## N₄YZr₃ (R3̄m)
DFT-r2SCAN results
shear modulus of elasticity: 154 GPa
Young's modulus: 381 GPa

## AsHgInSe (R3m)
r2SCAN+rVV10 results
theoretical density: 6.83 g/cm³
formation energy with respect to competing phases: 24 meV/atom
cohesive energy: 2.61 eV/atom

## Te₂Th (Pnma)
DFT-r2SCAN results
theoretical density: 8.42 g/cm³
formation energy with respect to competing phases: -40 meV/atom
cohesive energy: 4.91 eV/atom

## B₂LiN₄P (I4̄2m), (110) facet
DFT-r2SCAN results
specific surface energy: 1.3 J/m²

## Ag4Au9 (Fm-3m)
DFT-r2SCAN results
net magnetization: 0.0 μB per atom

## Cd₂GeN₄Sn (I4̄2m)
DFT-HSE06 results
theoretical Eg (direct): 0.79 eV
theoretical SOC-corrected band gap: 0.78 eV

## Ta2InC (P63/mmc)
DFT-r2SCAN results
shear modulus of elasticity: 97 GPa
Young's modulus: 247 GPa

## Al₂Ge₂MgN₄ (P3̄m1)
DFT-HSE06 results
theoretical energy band gap: 2.5 eV

## calcite-type AlBO₃
r2SCAN+rVV10 results
shear modulus of elasticity: 156 GPa
Young's modulus: 381 GPa

## Li5Ba6Cu5MgGe4Si2S24 (P2)
DFT-HSE06 results
theoretical Eg (direct): 2.11 eV

## AgCuO2 (C2/m), (100) surface
r2SCAN+U+rVV10 results
vacuum work function: 6.0 eV

## Cu₈KSi₈Sm₃ (P4/mmm)
DFT-r2SCAN results
formation energy from the elements: -0.5 eV/atom

## NaS₄SiSr₄ (I4̄), neutral sulfur vacancy
DFT-r2SCAN results
total magnetic moment difference (cell with one vacancy minus perfect cell): 0.00 Bohr magnetons

## MoO₆Sr₃ (R3̄)
DFT-r2SCAN results
r2SCAN high-frequency relative permittivity: 3.85

## Ag₃S₄Sb (C2), (001) facet
r2SCAN+rVV10 results
specific surface energy: 0.4 J/m²

## ZrNiSi2 (P4/nmm), (001) surface
DFT-r2SCAN results
vacuum work function: 5.0 eV

## CGe₃La₅ (P6₃/mcm)
DFT-r2SCAN results
formation energy from the elements: -0.7 eV/atom

## Cl₃₂Cs₁₅I₁₆NaPd₈ (Imm2)
HSEsol results
volume: 33 Å³ per atom

## Cs₄N₈PTaV₂ (I4̄2d)
r2SCAN+rVV10 results
volume: 18 Å³ per atom

## HfO₅Te (P1̄), neutral oxygen vacancy, O-rich
DFT-r2SCAN results
defect formation enthalpy ΔHf: 2.1 eV

## rhombohedral BaO₃Ti
DFT-HSE06 results
formation energy from the elements: -3.2 eV/atom
measured: BaO3Ti (P4mm): formation enthalpy = -1660 kJ/mol (298 K, Barin's thermochemical tables)

## AlGeW₆ (Pmma)
DFT-r2SCAN results
net magnetization: 0.0 μB per atom

## Ba2(O2)5 (C2/m)
r2SCAN+rVV10 results
remark: the magnetic order is undecided
maximum local magnetic moment: 0.52 Bohr magnetons
magnetic polarization J: 0.38 T
magnitude of the spin polarization at the Fermi level: 100 %
energy by which FM order is favored over the best competing order: 3 meV per magnetic atom

## Sc₂Te₃ (Fddd)
DFT-r2SCAN results
volume: 30 Å³ per atom
measured: volume = 29.41 Å³/atom (298 K, diffraction)

## Nb₂NiO₉Sr₃ (P3̄c1)
DFT-r2SCAN results
formation energy from the elements: -3.0 eV/atom

## Hf₇O₁₆Sn (P1)
DFT-r2SCAN results
formation energy from the elements: -3.5 eV/atom

## Co₄InPa (F4̄3m)
DFT-r2SCAN results
theoretical energy band gap: 0.0 eV

## HfV2O7 (Pa-3), element: Li
r2SCAN+U results
Li intercalation capacity: 17 mAh/g

## B₂C₂Ta₃ (P6̄m2)
DFT-PBEsol results
bulk modulus B0: 332 GPa

## La31InO32Se8S16 (Cmm2)
DFT-r2SCAN results
theoretical density: 5.62 g/cm³
formation energy with respect to competing phases: 16 meV/atom
cohesive energy: 6.29 eV/atom

## chalcopyrite As₂CdSi
an optimally tuned hybrid with spin-orbit coupling results
theoretical energy band gap: 1.4 eV
measured: band gap = 1.52 eV (chalcopyrite, 300 K, direct, undoped)

## CdFe₁₆Ge₇O₃₂ (Cm)
r2SCAN+U results
remark: the magnetic order is undecided
net magnetization: 0.6 μB per atom